Task: estimate the DD-PBE0 result for Ga$_{2}$InP$_{3}$ [P3m1, no. 156] (under biaxial strain of -0.8% in the (0001) plane).
Answer: calculated E$_{gap}$ 1.55 eV

Q: What does HSE06 give for Li$_{2}$GeSe$_{3}$ [Imm2, no. 44]?
A: The calculated E$_{g}$^dir is 1.591 eV and the hole effective mass (harmonic mean over directions) is 0.896 m₀.

Task: estimate the vdW-DF3-opt1 result for BeMg3SeTe3 [Cm].
Answer: hole effective mass (harmonic mean over directions) 0.500 m₀

Task: estimate the LDA+SOC result for CdLi$_{2}$I$_{4}$ [I$\bar{4}$2m, no. 121].
Answer: E$_{f}$ -1.21 eV/atom

Q: What does PBEsol give for Pb$_{2}$ScNbO$_{6}$ (lead scandium niobate) [P4/mmm, no. 123] (remark: without LO-TO splitting)?
A: The maximum zone-center phonon frequency (no LO-TO splitting) is 747 cm^-1.

Q: What does WC give for Ti$_{5}$Sc [P$\bar{6}$2m, no. 189] (lattice parameters set to ScZr$_{5}$ values)?
A: The near-Fermi-level density of states (DOS, window half-width ≈ 0.2 eV) is 1.761 states/eV per atom.

Task: estimate the GLLB-SC result for thortveitite-type indium germanate [C2/m, no. 12].
Answer: calculated E$_{gap}$ 4.44 eV
Measurements on it find a band gap of 4.43 eV.

Task: estimate the rVV10 result for SnGeIn2S5 [R3m].
Answer: B$_{0}$ 40 GPa

Task: estimate the r2SCAN result for ZrTi$_{3}$C$_{2}$As$_{2}$ [P3m1, no. 156] (lattice parameters set to Ti$_{3}$TaC$_{2}$As$_{2}$ values).
Answer: resistivity ρ at 300 K 49.6 μΩ·cm

Task: estimate the LDA result for In$_{3}$Zn$_{3}$Pt$_{2}$PdZr$_{3}$ [Imm2, no. 44] (20 GPa).
Answer: near-Fermi-level density of states (DOS, window half-width ≈ 0.4 eV) 0.347 states/eV per atom

Task: estimate the PBEsol result for B$_{2}$NP [Pmn2$_{1}$, no. 31] (remark: without LO-TO splitting).
Answer: maximum zone-center phonon frequency (no LO-TO splitting) 996 cm^-1

Task: estimate the PET-OMAD-S (machine-learned potential) result for AlScN$_{2}$ [R3m, no. 160] (6 GPa).
Answer: V/N 11.9 A^3/atom

Task: estimate the r²SCAN+D3(BJ) result for α-Bi$_{2}$SeO$_{5}$.
Answer: V/N 15.8 A^3/atom
Experimentally, it has a volume of 15.91 Å³/atom (293 K, diffraction).

Q: What does HISS give for CoGa2Al6 [P-62m]?
A: The calculated E$_{gap}$ is 0.00 eV.

Task: estimate the r2SCAN result for FeCo2Rh [I-4m2] (at 4 GPa).
Answer: V/N 11.9 A^3/atom

Q: What does AM05 give for Bi2O2Se [I4/mmm] (-1% uniaxial strain along [100])?
A: The strain energy per atom is 0.741 meV atom⁻¹ and the uniaxial stress (tension positive) is -1.233 GPa.